DFT results

Q: What does HSE give for triclinic ZnGeF<sub>4</sub> in P-1?
A: The electronic permittivity is 2.68, the refractive index is 1.64, the birefringence is 0.062, the reflectance below the gap is 0.058 and the electronic polarisability is 6.71 Å³ per formula unit.

Task: estimate the r²SCAN result for monoclinic CsC<sub>3</sub>ON<sub>3</sub> in P2<sub>1</sub>/c.
Answer: electronic permittivity 2.63, ionic permittivity 2.45, refractive index 1.62, birefringence 0.281, reflectance below the gap 0.056 and electronic polarisability 12.0 Å³ per formula unit

Q: What does HSE give for KY3F10 in Fm-3m?
A: The electronic permittivity is 2.26, the refractive index is 1.50, the birefringence is 0.000, the reflectance below the gap is 0.040 and the electronic polarisability is 13.6 Å³ per formula unit.
Experiment gives KY3F10 (Fm-3m) a refractive index of 1.4856 (cubic, at 600 nm, 300 K).

Task: estimate the r²SCAN result for monoclinic mercury(I) tungstate in C2/c.
Answer: electronic permittivity 5.66, ionic permittivity 10.3, refractive index 2.38, birefringence 0.521, reflectance below the gap 0.167 and electronic polarisability 16.7 Å³ per formula unit

Task: estimate the HSE result for SnS in Cmc21.
Answer: electronic permittivity 11.5, refractive index 3.39, birefringence 0.148, reflectance below the gap 0.296 and electronic polarisability 9.16 Å³ per formula unit
Experiment gives SnS (Pnma) an electronic permittivity of 14 (single crystal, along c, 300 K, oscillator fit to polarised far-infrared reflectivity). Experiment gives SnS (orthorhombic) a refractive index of 3.6 (single crystal, infrared, extrapolated to zero wavelength, excluding lattice and free-carrier parts, infrared reflection).

Task: estimate the r²SCAN+U and PBEsol+U result for monoclinic Ti<sub>2</sub>VO<sub>5</sub> in C2/c.
Answer: electronic permittivity 11.9, ionic permittivity 22.8, refractive index 3.44, birefringence 0.778, reflectance below the gap 0.302 and electronic polarisability 16.0 Å³ per formula unit

Task: estimate the HSE result for monoclinic K<sub>2</sub>ZnP<sub>4</sub>O<sub>12</sub> in Cc.
Answer: electronic permittivity 2.39, refractive index 1.55, birefringence 0.010, reflectance below the gap 0.046 and electronic polarisability 19.6 Å³ per formula unit

Task: estimate the HSE result for cubic La<sub>8</sub>GaAl<sub>7</sub>O<sub>24</sub> in Pm-3m.
Answer: electronic permittivity 4.25, refractive index 2.06, birefringence 0.000, reflectance below the gap 0.120 and electronic polarisability 54.4 Å³ per formula unit